Simulation summary

AgCuPS₄ (space group I4̄, no. 82) ((001) in-plane biaxial strain of -3%) was studied in DFT (r2SCAN) (remark: without LO-TO splitting), where its highest phonon wavenumber at q = 0 (without LO–TO splitting) equals 529 1/cm.
Ba2NiGe (space group R3m) (on the lattice of Ba2PdGe) was studied in DFT (r2SCAN) (remark: doubtful), where its electron-phonon resistivity at 300 K equals 98.3 μΩ·cm.
InGa₂AsSb₂ (space group P3m1, no. 156) ((0001) in-plane biaxial strain of -3.6%) was studied in hybrid DFT (HSE06), where its computed bandgap energy equals 0.00 eV.
Within DFT (r2SCAN), Ti2W3 (space group R-3m) (+1% biaxial strain in the (0001) plane) is found to have a lowest zone-centre optic mode frequency (negative when imaginary) of 146.3 1/cm.
Within DFT (PBEsol), K2AgOI (space group P4/mmm) is found to have a lowest zone-centre optic mode frequency (negative when imaginary) of 37.68 1/cm, an average ε_∞ of 4.032, a long-wavelength index of refraction (isotropic average) of 2.008 and a signed birefringence (n_ε − n_ω) of 0.168.
4Hb-TaS₂ (space group P6₃/mmc, no. 194) (+1% equibiaxial strain in (0001), other strain components zero) was studied in HSE06+D3(BJ), where its computed bandgap energy equals 0.00 eV.
BaCa₂Se₂S (space group Imm2, no. 44) was studied in DFT (PBEsol), where its static dielectric constant ε_0 equals 19.1.
HfW (space group Fd3̄m, no. 227) was studied in DFT (r2SCAN), where its lowest zone-centre optic mode frequency (negative when imaginary) equals 109.7 1/cm.
Within r2SCAN+D3(BJ), AuInSn (space group P4₂/mmc, no. 131) (remark: doubtful: it includes the strain energy of another functional's geometry) is found to have an energy difference ΔE with respect to the F4̄3m phase of 1.11 meV atom⁻¹.
Within vdW-DF-C09, tetradymite Bi₂Te₂S (remark: doubtful: the gap is so narrow that the bands may be crossed or inverted) is found to have a computed E_g (direct) of 0.078 eV. Experiment gives it a band gap of 0.22 eV (polycrystal, from the Seebeck coefficient against temperature).
LaSc₂RhZn₂ (space group I4mm, no. 107) was studied in HISS+SOC, where its D(E) averaged from about 0.4 eV below to about 0.4 eV above E_F equals 0.538 states/eV per atom.
ScGe (space group Cmcm, no. 63) ([001]–[100] shear strain: +4.5%) was studied in hybrid DFT (HSE06), where its lowest zone-centre optic mode frequency (negative when imaginary) equals 115.0 1/cm.